Calculated properties

- Ge2Sb2S5 (P-3m1): DFT-LDA conduction-band effective mass 0.22 m0
- trigonal HfSiC2 (No. 156), In substitutional on Si (site 3 of 3), 1 in 9: HSE03 theoretical largest energy gap near the Fermi level 1.114 eV, theoretical energy gap between occupied and unoccupied states 0.000 eV
- trigonal HfLi2F6 (No. 162), (10-10) face, 8.6 Å film: HSE06@PBE ionization energy 10.6 eV
- Te (C2), under +1.5% of biaxial strain in the (11-20) plane: PBE+D3(BJ) unit cell dimension a 7.569 Å, cell length b 4.276 Å, c-axis lattice parameter 6.050 Å
- orthorhombic Bi3NiPt2Lu3 (No. 44): DFT (PBEsol) average volume per atom 23 Å³/atom
- SC16 GaAs: DFT (PBEsol) unit cell dimension a 6.959 Å
- Ti3SnSe8, neutral Sn-on-Se antisite (next to 1 Sn and 2 Ti) in a sheet, 36-atom cell, from the pure elements: SevenNet-l3i5 (machine-learned potential) energy of formation 0.7 eV
- monoclinic InSe (C2/m), sheet, 1 layer: HSE06 hybrid DFT theoretical min. direct gap 2.798 eV [measured: bulk InSe (hexagonal layered): smallest direct gap 1.4 eV]
- CsKAgInCl6 (F-43m): HSE06@PBE theoretical band gap E_g 2.2 eV
- monoclinic Hf5C2N3 (No. 12), S substitutional on N (site 1 of 2), 1 in 9: DFT (PBE) unit cell dimension a 10.86 Å, cell length b 3.272 Å, c-axis lattice parameter 8.025 Å, ⟨d⟩ from the doped site to its 6 NNs 2.474 Å, ΔV_atom/V_atom 3.077 %
- SnSiGe2 (R3m), (11-20) surface, 8.4 Å film, hydrogen-capped: DFT (PBE) film thickness t between the outermost non-hydrogen atom centers 6.492 Å, minimum interatomic distance excluding H atoms 2.418 Å
- trigonal FeMg2SrH8 (No. 164), (10-10) face, 7.8 Å film: HSE06 hybrid DFT (remark: doubtful) ionization energy 5.4 eV
- beta-AlCo, (110) face, 18.1 Å film: DFT (PBE) workfunction 4.9 eV
- Al6Ga2Te2Se3S3 (P3m1): PET-OMat-S+D3(BJ) (machine-learned potential) bulk elastic modulus 31 GPa
- orthorhombic MoTaS4 (No. 59): DFT-LDA (remark: without LO-TO splitting) top zone-centre optical mode 423 cm^-1
- orthorhombic NbTiGe4 (No. 22), Ta substitutional on Ti, 25% Ta: r2SCAN meta-GGA DOS within ~0.4 eV of E_F 0.348 states/eV per atom
- monoclinic ordered Ge0.0625Si0.9375 (No. 8), neutral Ge self-interstitial, 48-atom cell, Si-rich: r2SCAN meta-GGA (remark: doubtful) energy of formation 1.3 eV
- HfO2 (P42/nmc), (100) surface, 3.6 Å film: DFT (PBEsol) conduction band minimum below the vacuum level 2.3 eV [measured: HfO2 (phase not stated): electron affinity 2.7 eV]
- triclinic TiLi5P3 (No. 2), neutral Li-on-Ti antisite, 36-atom cell, from the pure elements: DFT (PBEsol) energy of formation 3.5 eV
- orthorhombic Cd2ZnMgO4 (No. 38): DFT (PBE) conduction-band effective mass 0.12 m0
- 2H ε-GaSe, ultrathin sheet, 1 layer: DFT-LDA theoretical min. direct gap 2.291 eV [measured: bulk GaSe (2H epsilon layered hexagonal, P-6m2): smallest direct gap 2.02 eV (300 K, optical absorption)]
- tetragonal LuSiGeNbO8 (No. 119): SevenNet-l3i5 (machine-learned potential) ΔE_f -2.6 eV/atom
- B3 AlSb, (110) face, 8.8 Å film: HSE06 hybrid DFT theoretical min. direct gap 1.900 eV [measured: bulk AlSb (F-43m): smallest direct gap 2.22 eV (300 K, optical)]
- 2H-WTe2: rev-vdW-DF2 average volume per atom 25 Å³/atom